compound	space group	system	functional	remark	result	expt.
Ga₃Al₄As₇	R3m	-	DFT-PBEsol	-	cell volume per atom 22.8 Å³/atom	-
PtTe2	P-3m1	+1% uniaxial strain along [11-20], other dimensions held	DFT (LDA)	without LO-TO splitting	top zone-centre optical mode 170 cm-1	-
Sr4Ti3O10	I4/mmm	+0.5% biaxial strain in the (001) plane	DFT (r2SCAN)	-	minimum optical phonon frequency ω_min at the Γ point (imaginary modes negative) -68.34 cm-1; ε∞ (isotropic average) 5.091; directionally averaged long-wavelength refractive index 2.256; optical anisotropy Δn (ne − no) -0.033	unstrained Sr4Ti3O10 (I4/mmm): electronic permittivity = 4.7 (powder, infrared reflectivity fit)
ordered Na₀.₅Li₀.₅BeBi	P3̄m1	-	hybrid DFT (HSE06)	-	calculated bandgap energy 0.79 eV	-
2H-SnS₂	P3̄m1	+0.8% equibiaxial strain in (101̄0)	DFT (LDA)	-	minimum optical phonon frequency ω_min at the Γ point (imaginary modes negative) 197.9 cm-1	-
ordered Mg₀.₂₅Cd₀.₇₅Se₀.₂₅S₀.₂₅Te₀.₅	Pm	-	PET-MAD-S 1.6 (machine-learned potential)	-	vt (polycrystal) 1.707 km s⁻¹; Debye temperature ΘD from the average sound velocity 183.1 K	-
ordered In₀.₅Al₀.₅N	P3m1	-0.75% strain applied along the [0001] axis	hybrid DFT (HSE06)	-	calculated smallest valence-to-conduction band gap at the same k-point 1.802 eV	In0.5Al0.5N (alloy, wurtzite, P63mc): optical gap = 2.56 eV (film, sputtered on sapphire, degenerate n-type 10^20-10^21 cm-3, Burstein-Moss shifted)
TiNb₂Mo₃	Cmm2	+3.6% equibiaxial strain in (100)	DFT (LDA)	-	mean density of states in a window of roughly ±0.2 eV centred on EF 1.084 states/eV per atom	-
Si₂Se₃	R3̄m	keeping the Ge₂Se₃ lattice	SCAN	-	mean density of states in a window of roughly ±0.2 eV centred on EF 0.249 states/eV per atom	-
Al₆N₂PAs₃	P3m1	-	MACE-MPA-0 (machine-learned potential)	-	bulk elastic modulus 92 GPa	-
MgSnO₂	I4mm	-0.5% equibiaxial strain in (100)	HSE06+BSE	-	BSE refractive index at 589 nm 2.338	-
C₂Si₃	Cm	-	DFT (r2SCAN)	-	ΔHf 0.54 eV atom⁻¹	-